{"compound": "W2MoCr", "space_group": "Fm-3m", "method": "DFT (PBEsol)", "N(E) within ~0.2 eV of E_F [states/eV per atom]": 0.508, "Fermi velocity averaged over the Fermi surface [10⁵ m/s]": 3.987, "Voigt–Reuss–Hill shear modulus [GPa]": 141.6, "Hill Young's modulus E_H [GPa]": 367.0, "elastic modulus C11 [GPa]": 531.3, "elastic modulus C12 [GPa]": 184.6}
{"compound": "As2BiCa4Cu4Sb", "space_group": "Imm2, #44", "method": "DFT (PBEsol)", "remark": "doubtful: the cell and its end members may not have kept one structure", "enthalpy of mixing ΔH_mix from the P-6m2 end members Ca2Cu2AsSb and Ca2Cu2AsBi [meV per atom]": -0.368}
{"compound": "CoF6Sn", "space_group": "R-3, #148", "method": "r2SCAN meta-GGA", "atomic volume [Å³ per atom]": 13.3, "observed": "volume 13.65 Å³/atom (diffraction)"}
{"compound": "HgTe", "space_group": "P42/mnm", "system": "+1.5% biaxial strain in the (001) plane", "method": "r2SCAN meta-GGA", "relative change in the (001) interplanar spacing [%]": -1.294}
{"compound": "zinc monosulfide (ZnS)", "space_group": "P3m1, #156", "system": "biaxial ε_∥ = -1%, (10-10) plane", "method": "DD-r2SCANH", "theoretical minimum direct band gap [eV]": 3.942, "observed": "unstrained ZnS (sphalerite, F-43m): band gap 3.54 eV (298 K)"}
{"compound": "W2Ru", "space_group": "P4/mmm", "system": "on the lattice of Ta2Ru", "method": "DFT (PBEsol)", "theoretical E_g [eV]": 0.00}
{"compound": "Al4Ge2Y3", "space_group": "P-62m, #189", "method": "HSE06 hybrid DFT", "remark": "doubtful: it includes the strain energy of another functional's geometry", "formation energy per atom [eV atom⁻¹]": -0.66}
{"compound": "perfluoroethylene (C2F4)", "space_group": "P2_1/c, #14", "system": "at p = 1 GPa", "method": "r2SCAN+D3(BJ)", "wavenumber of the lowest-lying optical phonon at the Brillouin zone centre (negative if imaginary) [1/cm]": 66.09}
{"compound": "MoNi2Ti3", "space_group": "P4/mmm, #123", "method": "LDA (VWN)", "theoretical E_g [eV]": 0.00}
{"compound": "AgCu3Nb6", "space_group": "Amm2, #38", "method": "PET-OMat-S (machine-learned potential)", "remark": "without LO-TO splitting", "highest optical phonon frequency at Γ [1/cm]": 239}
{"compound": "pyrite-type tin(IV) oxide", "space_group": "Pa-3, #205", "system": "strained +1.5% in shear between [110] and [001]", "method": "PET-MAD-S 1.6 (machine-learned potential)", "wavenumber of the lowest-lying optical phonon at the Brillouin zone centre (negative if imaginary) [1/cm]": 105.0}
{"compound": "CaGaZn3", "space_group": "I4mm, #107", "method": "PET-OMat-S (machine-learned potential)", "B_0 [GPa]": 56}
{"compound": "Li2O4Rb2Th", "space_group": "C2/m, #12", "method": "HSE12", "theoretical E_g [eV]": 5.48}
{"compound": "N3Ta2Ti2", "space_group": "I4/mmm, #139", "method": "PET-OMat-S (machine-learned potential)", "B_0 [GPa]": 277}
{"compound": "KBiSe2", "space_group": "R3m", "system": "at 6 GPa", "method": "DD-RSH-CAM", "theoretical E_g [eV]": 1.82, "observed": "KBiSe2 (R-3m) at ambient pressure: band gap 1.09 eV (powder, diffuse reflectance)"}
{"compound": "Cd4Se5TeZn2", "space_group": "P3m1, #156", "system": "at p = 1.5 GPa", "method": "DFT (PBEsol)", "atomic volume [Å³ per atom]": 26.4}